Computed values

monoclinic Ca2HfSe4 (P21/m, No. 11) by hybrid DFT (HSE06) => theoretical density 4.759 g cm⁻³, mean nearest-neighbour distance 2.614 Å, lattice parameter a 7.085 Å, unit-cell edge length b 7.292 Å, c 8.108 Å, β (conventional cell) 106.8 degrees
monoclinic C6H2F4O2 (P21/c, No. 14), +1% (010) biaxial strain by DFT-LDA => average electron effective mass 0.73 m_e
trigonal CdHfN2 (P3m1, No. 156) by DFT-LDA (remark: doubtful) => static relative permittivity 36
TaHf2Cr4Mo (Pmmm) by hybrid DFT (HSE06) => enthalpy of formation 0.9 eV/atom
trigonal MgGeTeO6 (P312, No. 149) by PBEsol+D3 => calculated minimum direct band gap 2.545 eV
Ag2AsF8 (C2/m) by rev-vdW-DF2 => calculated electronic band gap 0.0 eV
HgTe (P42/mnm) by PET-OMat-S+D3(BJ) (machine-learned potential) => cell volume per atom 37 Å³/atom [observed: HgTe (F-43m): volume 33.85 Å³/atom (diffraction)]
tetragonal LaAgC (P4/nmm, No. 129), in the unit cell of LaAgO by hybrid DFT (HSE06) => DOS within ~0.2 eV of EF 0.306 states/eV per atom
triclinic C17H22B10 (P-1, No. 2), under 0.5 GPa by DD-RSH-CAM => calculated minimum direct band gap 3.775 eV
tetragonal CClSb (I4mm, No. 107), under 1.5 GPa by rVV10 => average electron effective mass 0.74 m_e
trigonal HfPtS3Te (P3m1, No. 156) by HSEsol => calculated electronic band gap 0.8 eV
triclinic Pd8Ni3Pt (P1, No. 1), uniaxial strain ∥ [100]: -0.8% by DFT (PBEsol) => calculated electronic band gap 0.0 eV
orthorhombic Ag2ZnGeS2Se2 (Fmm2, No. 42) by DFT (r2SCAN) => cell volume per atom 23 Å³/atom
monoclinic CuAgGa2S3Te (Cm, No. 8) by MS2 (remark: doubtful: it includes the strain energy of another functional's geometry) => enthalpy of formation -0.4 eV/atom
Co2NiAl2 (R3m) by AM05 (remark: doubtful: it includes the strain energy of another functional's geometry) => enthalpy of formation -0.4 eV/atom
hexagonal BaRh3Ni2 (P6/mmm, No. 191) by DFT (r2SCAN) (remark: without LO-TO splitting) => maximum zone-center phonon frequency (no LO-TO splitting) 260 1/cm
monoclinic MgAl2Nb6C3 (Cm, No. 8), ordering with Cm symmetry, 33% of pairs unlike by r2SCAN+D3(BJ) => enthalpy of formation -0.5 eV/atom
orthorhombic Ir3Co4 (Immm, No. 71), under 6 GPa by DFT-LDA => net spin moment 0.3 μB/atom
monoclinic ordered Ge6.5Si0.5C (Cm, No. 8) by HISS => cell volume per atom 19 Å³/atom
orthorhombic SnClI (Pnma, No. 62) by LDA (VWN) => average electron effective mass 0.43 m_e
Hf2Pt3S5Se5 (P3m1) by HSE06+D3(BJ) => calculated electronic band gap 0.4 eV
monoclinic TlAsP2S6 (P21, No. 4) by DFT (PBEsol) => enthalpy of formation -0.3 eV/atom
tetragonal Ti6MnCo (I4/mmm, No. 139) by DFT (PBEsol) => cell volume per atom 15 Å³/atom
rhombohedral FeBr3 (R-3, No. 148), under 1 GPa by r2SCAN+rVV10 => largest on-site spin moment 3.935 μB [observed: FeBr3 (R-3) at ambient pressure: ordered moment 4.9 μB (single crystal, for Fe, 4.8 K, single-crystal neutron diffraction)]